First-principles data

Calculations on Nb5VAl2 intermetallic (space group I4/mmm) with r2SCAN+rVV10 yield a volume of 17 Å³/atom.
Calculations on the indium aluminum arsenide In3Al4As7 (space group R3m) with PBEsol yield a transverse speed of sound in a polycrystal of 2.672 km/s and an elastic Debye temperature of 303.0 K.
Calculations on Al4S4TeSe (space group Imm2) with r2SCAN yield a lowest optical phonon at the zone centre (negative if imaginary) of 59.86 cm⁻¹, a mean electronic relative permittivity of 4.674 and a long-wavelength refractive index (mean over directions) of 2.162.
With revPBE0, we obtain for Ga3NP2 (space group I-4m2) (-3% uniaxial strain along [001], other dimensions held) a calculated band gap of 2.0 eV.
With r2SCAN+rVV10, we obtain for TaPdSi (space group P-62m) (on the lattice of ZrPdSi) a density of states within about 0.2 eV of the Fermi level of 0.814 states/eV per atom.
Calculations on rocksalt cadmium sulfide (+1% biaxial strain in the (001) plane) with r2SCAN yield a volume of 21 Å³/atom. Experiment gives unstrained CdS (F-43m) a volume of 24.81 Å³/atom (diffraction).
With HSE06, we obtain for CrB-type niobium monoboride (-1.6% biaxial strain in the (001) plane) a volume of 11 Å³/atom. In experiments on unstrained NbB (Cmcm), the volume is 11.39 Å³/atom (diffraction).
With HSE06, we obtain for SrGaScS4 (space group P4/nbm) (on the lattice of SrGaAlS4) a calculated band gap of 4.0 eV.